Task: estimate the HSE06 result for La3CuO6 (space group Cmc21).
Answer: theoretical band gap 2.13 eV

Q: What does HSE06 give for CrNpOS₂ (space group C2/m)?
A: The theoretical band gap is 1.01 eV.

Q: What does HSE06 give for Rb₂ZnNp₃O₁₂ (space group C2/m)?
A: The theoretical band gap is 2.90 eV.

Q: What does HSE06 give for cesium aluminum sulfate (space group P3̄m1)?
A: The theoretical band gap is 7.57 eV.

Task: estimate the HSE06 result for AcIO5 (space group C2/c).
Answer: theoretical band gap 3.15 eV

Task: estimate the HSE06 result for BaMgZnS3 (space group Cmcm).
Answer: theoretical band gap 3.16 eV

Q: What does HSE06 give for strontium pyrovanadate (space group C2/m)?
A: The theoretical band gap is 4.90 eV.
Measurements on Sr2V2O7 (P-1) find a band gap of 2.97 eV (powder, UV-visible absorption edge).

Q: What does HSE06 give for Ag₂In₂GeSe₆ (space group Cc)?
A: The theoretical band gap is 1.35 eV.
When it is measured, the optical gap is 1.59 eV (single crystal, 200 K).

Q: What does HSE06 give for W₃MoSe₂S₆ (space group P6̄m2)?
A: The theoretical band gap is 1.06 eV.

Q: What does HSE06 give for CaPd3V4O12 (space group R-3)?
A: The theoretical band gap is 1.21 eV.

Task: estimate the HSE06 result for NaRaY(BO₃)₂ (space group R3̄).
Answer: theoretical band gap 5.24 eV

Q: What does HSE06 give for Au₄Ga₃Sb₃ (space group P3m1)?
A: The theoretical band gap is 0.00 eV.

Task: estimate the HSE06 result for Li₂ScOsO₆ (space group P2₁/c).
Answer: theoretical band gap 0.19 eV

Task: estimate the HSE06 result for Ba₂MnTaS₆ (space group Fm3̄m).
Answer: theoretical band gap 0.00 eV

Task: estimate the HSE06 result for Rb₂TcBr₄Cl₂ (space group I4/mmm).
Answer: theoretical band gap 2.69 eV

Q: What does HSE06 give for Fr₂AgGaCl₆ (space group Fm3̄m)?
A: The theoretical band gap is 2.34 eV.

Q: What does r2SCAN+rVV10 give for Rb₂MnU₂S₆ (space group C2/m)?
A: The theoretical band gap is 0.00 eV.

Task: estimate the HSE06 result for SrMgCdCl6 (space group P-31c).
Answer: theoretical band gap 5.86 eV

Task: estimate the HSE06 result for Au₈Ga₂Sn (space group C2/m).
Answer: theoretical band gap 0.00 eV

Task: estimate the r2SCAN+rVV10 result for 1T'-tungsten ditelluride (space group P2₁/m).
Answer: theoretical band gap 0.00 eV
When WTe2 (Pmn21) is measured, the band gap is 0.07 eV (nanostructure, 1 layer, micro-focus laser ARPES at 30-40 K).

Q: What does HSE06 give for NiS2 (space group P21/c)?
A: The theoretical band gap is 1.39 eV.
In experiments on NiS2 (Pa-3), the band gap is 0.27 eV.

Task: estimate the r2SCAN result for TiNiAu (space group I4mm).
Answer: theoretical band gap 0.00 eV

Task: estimate the HSE06 result for Ba₄TiSb₄ (space group P4₂/nmc).
Answer: theoretical band gap 1.09 eV

Q: What does HSE06 give for CuMgMn3O8 (space group C2/m)?
A: The theoretical band gap is 2.54 eV.

Q: What does HSE06 give for C₃₀H₃₇NO₆ (space group P1)?
A: The theoretical band gap is 3.92 eV.

Task: estimate the r2SCAN+rVV10 result for BaPt(CN)₄·4H₂O (space group C2/c).
Answer: theoretical band gap 1.36 eV

Q: What does HSE06 give for Mn₂SCl₂ (space group P3̄m1)?
A: The theoretical band gap is 3.80 eV.

Q: What does r2SCAN give for Sc6IrAu5 (space group Cmmm)?
A: The theoretical band gap is 0.00 eV.

Q: What does HSE06 give for manganese(II) phosphide (space group Pnma)?
A: The theoretical band gap is 0.00 eV.

Q: What does HSE06 give for RbPu(CO₃)₂ (space group C2/c)?
A: The theoretical band gap is 3.63 eV.

Q: What does r2SCAN give for BaRhAl₄ (space group Pmma)?
A: The theoretical band gap is 0.00 eV.

Task: estimate the HSE06 result for LiBiBr₄ (space group C2/m).
Answer: theoretical band gap 3.02 eV